Volume: calculated and measured

### Mn3TeO6 (R-3)
| source | value | notes |
|---|---|---|
| r2SCANh | 11.99 Å³/atom | calculated |
| HSE06 | 12.1 Å³/atom | calculated |
| PBEsol | 12.02 Å³/atom | calculated |
| MACE-MPA-0 (machine-learned potential) | 12.75 Å³/atom | calculated |
| r2SCAN | 12.03 Å³/atom | calculated |
| r2SCAN+U | 12.21 Å³/atom | calculated |
| r2SCAN+rVV10 | 11.91 Å³/atom | calculated |
| r2SCAN+U+rVV10 | 12.08 Å³/atom | calculated |
| lab | 12.11 Å³/atom | 293 K, diffraction |

### UCr2Si2 (I4/mmm)
| source | value | notes |
|---|---|---|
| PBE | 16.01 Å³/atom | calculated |
| r2SCAN | 17 Å³/atom | calculated |
| lab | 16.09 Å³/atom | diffraction |

### C2H12Br4HgN2O (P21/m)
| source | value | notes |
|---|---|---|
| r2SCAN+rVV10 | 12.84 Å³/atom | calculated |
| lab | 13.15 Å³/atom | 100 K, diffraction |

### Cu7S4 (Pnma)
| source | value | notes |
|---|---|---|
| r2SCAN | 15.19 Å³/atom | calculated |
| HSE06 | 15.62 Å³/atom | calculated |
| r2SCAN+rVV10 | 14.96 Å³/atom | calculated |
| lab | 15.48 Å³/atom | diffraction |

### La6Mg23C (Fm-3m)
| source | value | notes |
|---|---|---|
| r2SCAN | 25.63 Å³/atom | calculated |
| lab | 26.03 Å³/atom | 298 K, diffraction |

### Cs3Mo2O6F3 (P63/mmc)
| source | value | notes |
|---|---|---|
| r2SCAN | 19.45 Å³/atom | calculated |
| lab | 19.06 Å³/atom | diffraction |

### Nd(SO4)(OH) (P21/c)
| source | value | notes |
|---|---|---|
| r2SCAN | 11.5 Å³/atom | calculated |
| lab | 11.42 Å³/atom | 293 K, diffraction |
| lab | 11.39 Å³/atom | 90 K, diffraction |

### Lu5Si3 (P63/mcm)
| source | value | notes |
|---|---|---|
| RPBE | 23.1 Å³/atom | calculated |
| optB86b-vdW | 22.03 Å³/atom | calculated |
| PBE0 | 22.59 Å³/atom | calculated |
| r2SCAN | 22.24 Å³/atom | calculated |
| PBE | 22.45 Å³/atom | calculated |
| PBEsol | 21.6 Å³/atom | calculated |
| B3LYP | 23.18 Å³/atom | calculated |
| LDA | 20.91 Å³/atom | calculated |
| lab | 22.35 Å³/atom | diffraction |